Computed values

Task: estimate the PBE result for Ra3Pd2PtCd3 (space group P-62m).
Answer: E_f -0.44 eV/atom

Q: What does HSE06 give for Rb2PbO3 (space group Cmc21)?
A: The E_f is -1.15 eV/atom.

Q: What does r2SCAN+rVV10 give for Na5SnSb4 (space group P4/m, No. 83)?
A: The E_f is -0.38 eV/atom.

Task: estimate the r²SCAN result for InHS2 (space group Pmn2_1, No. 31).
Answer: E_f -0.53 eV/atom

Task: estimate the HSE06 result for Cs2HF (space group P4/mmm, No. 123).
Answer: calculated band gap 4.67 eV

Task: estimate the r2SCAN+rVV10 with independent particles and HSE06's gap, where absorption reaches 1 per μm result for cubic CsGeCl3 (space group Pm-3m).
Answer: optical absorption edge taken at α = 1 μm⁻¹ 1.28 eV

Task: estimate the r²SCAN result for KMo6S8 (space group R-3).
Answer: calculated band gap 0.00 eV
Measurements on KMo6S8 (R-3) find a band gap of 0 eV (Chevrel, a metal, no gap).

Task: estimate the HSE06 result for NaLu(SeO4)2 (space group C2/m, No. 12).
Answer: electronic dielectric constant 2.50, min. optical phonon freq. (Γ point) 66 cm⁻¹ and maximum zone-center phonon frequency with LO-TO splitting 1023 cm⁻¹

Task: estimate the r²SCAN result for KNa2VO4 (space group I-42m) (remark: without LO-TO splitting).
Answer: highest optical phonon frequency at Γ 832 cm⁻¹

Task: estimate the HSE06 result for Na2TiO3 (space group C2/m, No. 12).
Answer: E_f -2.49 eV/atom
When Na2TiO3 (phase not stated) is measured, the formation enthalpy is -380 kcal/mol (298 K).

Q: What does r²SCAN give for Bi4SiTe5 (space group I4/m)?
A: The net magnetic moment μ is 0.00 μB per atom.

Q: What does r²SCAN give for NaFeAs (space group P4/nmm)?
A: The ρ is 4.51 g/cm^3, the energy above the convex hull of competing phases is -63 meV/atom and the cohesive energy (E_coh) is 3.28 eV/atom.

Task: estimate the isotropic Eliashberg theory in PBEsol result for ScBe2P2 (space group P-3m1, No. 164).
Answer: superconducting Tc within the isotropic approximation to Eliashberg theory 0.0 K

Task: estimate the phonons alone in PBEsol, at 300 K result for Os2AgAu2Al3 (space group P4/mmm, No. 123).
Answer: electron mean free path at 300 K 11.1 nm

Q: What does r²SCAN give for Ni3B (space group Pnma, No. 62)?
A: The net magnetic moment μ is 0.00 μB per atom.

Q: What does r2SCAN+rVV10 give for D022 NbPd3 (space group I4/mmm)?
A: The solar-weighted absorptance of a planar surface is 43 %, the −ε1/ε2 at 633 nm is 0.00, the reflectance R at λ = 633 nm is 56 %, the visible light transmittance of a film 10 nm thick is 14 %, the polarization contrast in reflectance at 633 nm is 1 points and the mean imaginary relative permittivity ε″ due to interband transitions in the 800–2500 nm range is 18.2.

Task: estimate the HSE06 result for ordered In0.25Ga0.5Al0.25Sb (space group Pmn2_1, No. 31).
Answer: calculated min. direct gap 0.74 eV

Task: estimate the r²SCAN result for SrPd9Sb2P3 (space group P-62m, No. 189).
Answer: mean atomic volume 17.9 A^3/atom

Task: estimate the r2SCAN, for one domain at 0 K result for Sm3WO6(BO3) (space group P6_3, No. 173).
Answer: magnitude of the longitudinal piezoelectric coefficient d33 along c 1.7 pC/N

Q: What does r²SCAN give for Rb2Ga12Se13 (space group P-6, No. 174)?
A: The electronic dielectric constant is 5.18.

Task: estimate the r2SCAN+rVV10 result for NbOBr2 (space group C2, No. 5).
Answer: Fröhlich αe 1.94, Fröhlich polaron binding energy for electrons 90.4 meV, mean longitudinal optical phonon energy ħω_LO 49 meV and static dielectric constant ε0 in the Fröhlich polaron model 13.2

Task: estimate the HSE06 result for K2WSe4 (space group Pnma, No. 62).
Answer: net magnetic moment μ 0.00 μB per atom

Q: What does a learned potential, quasi-harmonic to first order, on a structure that the potential relaxed and DFT didn't give for SmSnGe (space group Cmcm, No. 63)?
A: The coefficient of linear thermal expansion parallel to c at 300 K (machine learning force field) is 12.3 ppm/K.

Task: estimate the HSE06 result for Sb2O2ICl (space group C2/m).
Answer: calculated min. direct gap 3.22 eV

Q: What does r²SCAN give for Zr6Ti4Sb7 (space group P-31m, No. 162)?
A: The calculated band gap is 0.00 eV.

Task: estimate the the Bethe-Salpeter equation (on r2SCAN's bands) result for HgCrF8 (space group P-1, No. 2).
Answer: BSE binding energy of the lowest singlet exciton 0.315 eV and E(S1) − E(T1) 65.8 meV

Q: What does r²SCAN give for LiTaF6 (space group R-3, No. 148) (remark: without LO-TO splitting)?
A: The highest optical phonon frequency at Γ is 703 cm⁻¹.

Task: estimate the r²SCAN result for orthorhombic perovskite ErAlO3.
Answer: ρ 8.05 g/cm^3 and energy above the convex hull of competing phases -2 meV/atom

Q: What does r2SCAN+rVV10 give for KAsH2 (space group C2, No. 5)?
A: The mean atomic volume is 20.4 A^3/atom.

Task: estimate the r²SCAN result for Y2(SO4)3 (space group C222).
Answer: mean atomic volume 14.7 A^3/atom
In experiments on Y2(SO4)3 (Pbcn), the volume is 15.91 Å³/atom (diffraction).

Task: estimate the r²SCAN result for perovskite LaTaON2 (space group Imma, No. 74).
Answer: ρ 9.17 g/cm^3, energy above the convex hull of competing phases 48 meV/atom and cohesive energy (E_coh) 7.06 eV/atom

Task: estimate the PBE result for MoH2 (space group P63mc).
Answer: min. optical phonon freq. (Γ point) 172 cm⁻¹, highest Γ-point phonon frequency without LO–TO splitting 1452 cm⁻¹ and partial-Hessian vibrational wavenumber of H (other atoms frozen) 1159 cm⁻¹